WC predicts that Nb5Ru in P4/mmm has a density of states within about 0.2 eV of the Fermi level of 0.767 states/eV per atom. PET-MAD-S 1.6 (machine-learned potential) gives YScIn2N4 in I-4m2 a lowest optical phonon at the zone centre (negative if imaginary) of 136.3 cm⁻¹. HLE17 gives Lu5BiSe4 in Immm a density of states within about 0.2 eV of the Fermi level of 0.432 states/eV per atom. CAM-B3LYP gives C16H11ClO in P1 (under biaxial strain of +0.5% in the (001) plane) a calculated smallest direct gap of 5.791 eV. MACE-MPA-0 (machine-learned potential) gives Fe3Cu4 in R3 a volume of 12.0 Å³/atom. DFT-HSE06 predicts that La2AlTe in R-3m has an elastic constant C13 of 42.08 GPa, an elastic constant C33 of 85.65 GPa, an elastic constant C44 of 45.13 GPa, a Poisson's ratio (Hill average) of 0.289, a longitudinal speed of sound in a polycrystal of 3.927 km/s and a transverse speed of sound in a polycrystal of 2.138 km/s. DFT-PBEsol predicts that MgCdZn2Se4 in I-42m has a mean electron mass of 0.11 m_e. DFT-PBEsol predicts that MgBeMn2Te4 in Cm (under uniaxial strain of +4.5% in the [010] direction) has a net moment of 0.00 μB/atom. DFT (LDA) gives LiAgHgSnS3Te in P1 a calculated band gap of 0.28 eV. PET-OMat-S (machine-learned potential) predicts that Co4AgIr in P4/mmm has a lowest optical phonon at the zone centre (negative if imaginary) of 76.03 cm⁻¹. DFT-PBEsol predicts that Ba2Mg2Sb3 in C2/m has a calculated band gap of 0.23 eV. DFT-HSE06 gives Mg2YTaO6 in R3 a mean electron mass of 1.71 m_e. MEAM (force field) predicts that TiPd2 in I4/mmm (under uniaxial strain of -3% in the [100] direction) has an energy relative to the unstrained cell of 2.089 meV/atom and a uniaxial stress, positive in tension of -0.917 GPa. DFT-HSE06 predicts that K2Li2MoO4 in C2/m has a largest spin moment on one atom of 1.268 μB. rVV10 gives C4H15B11Br6Ge in P-1 a volume of 13.1 Å³/atom. DFT-r2SCAN predicts that Mo4Zr in I4/m (on the lattice of Ta4Zr) has a mean distance to the nearest neighbour of 2.854 Å and a mean distance from the Mo site to its 14 nearest neighbours of 3.101 Å. SevenNet-l3i5+D3(BJ) (machine-learned potential) predicts that CO2 in P42/mnm (at p = 1 GPa) has a volume of 13.1 Å³/atom. When CO2 (Pa-3) at ambient pressure is measured, the volume is 14.82 Å³/atom (150 K, diffraction). rSCAN predicts that Cs3TaSe4 in I-42m has a volume of 51.6 Å³/atom. rMS-RPBEl predicts that Cu8Ru in I4/mmm has a calculated band gap of 0.00 eV. PET-MAD-S 1.6 (machine-learned potential) predicts that La8In6AlTl in Fmm2 has a shear modulus (Hill average) of 21.39 GPa, a Young's modulus (Hill average) of 56.73 GPa, a Poisson's ratio (Hill average) of 0.326, a longitudinal speed of sound in a polycrystal of 3.517 km/s, a transverse speed of sound in a polycrystal of 1.786 km/s and an elastic Debye temperature of 188.8 K. DFT-PBEsol gives MnPtCu2 in P4/mmm (at p = 7.5 GPa) (remark: doubtful) a magnetocrystalline anisotropy (positive for an easy axis) of -0.322 meV/atom and a magnetocrystalline anisotropy per volume (positive for an easy axis) of -4.142 MJ/m³. DFT-PBEsol gives tetragonal perovskite KMnF3 in I4/mcm (under uniaxial strain of -3% in the [001] direction) (remark: not the ground state) a volume of 14.4 Å³/atom. When unstrained KMnF3 (Pm-3m) is measured, the volume is 14.70 Å³/atom (298 K, diffraction). DFT-PBEsol gives Pb5SSe4 in C2/m (under biaxial strain of +1% in the (001) plane) (remark: doubtful: the gap is so narrow that the bands may be crossed or inverted) a calculated smallest direct gap of 0.215 eV. MACE-MPA-0+D3(BJ) (machine-learned potential) gives Sr3TiPbO7 in I4mm (remark: without LO-TO splitting) a top optical phonon of 770 cm-1. r²SCAN+D3(BJ) gives NbMoSe4 in R3m (at p = 4 GPa) a volume of 19.6 Å³/atom. GFN1-xTB (tight binding) predicts that Pt16ZrBi in C2/m has a shear modulus (Hill average) of 17.60 GPa, a Young's modulus (Hill average) of 50.99 GPa, a Poisson's ratio (Hill average) of 0.449, a longitudinal speed of sound in a polycrystal of 3.287 km/s, a transverse speed of sound in a polycrystal of 1.001 km/s and an elastic Debye temperature of 129.6 K. DFT-r2SCAN predicts that Ga4As3F3 in Cm has a mean distance from the As site to its first shell of neighbours of 2.440 Å. DFT-r2SCAN predicts that K2HgSnS2Te2 in Fmm2 has a volume of 37.6 Å³/atom. HSEsol gives CoSc2O in R-3m (-2% uniaxial strain along [0001]) a density of states within about 0.2 eV of the Fermi level of 0.429 states/eV per atom, a mean Fermi velocity of 4.806 10⁵ m/s, an energy relative to the unstrained cell of 3.750 meV/atom and a uniaxial stress, positive in tension of -4.386 GPa. SevenNet-l3i5+D3(BJ) (machine-learned potential) predicts that LiO2Br in P42/ncm has an elastic constant C44 of 12.24 GPa and a Poisson's ratio (Hill average) of 0.348. rev-vdW-DF2 gives Sn2TeO6 in P-31m a bulk modulus of 57 GPa. PBEsol+SOC predicts that CrO in P42/mmc has a largest spin moment on one atom of 3.017 μB and a largest orbital moment on one atom, in size of 0.014 μB.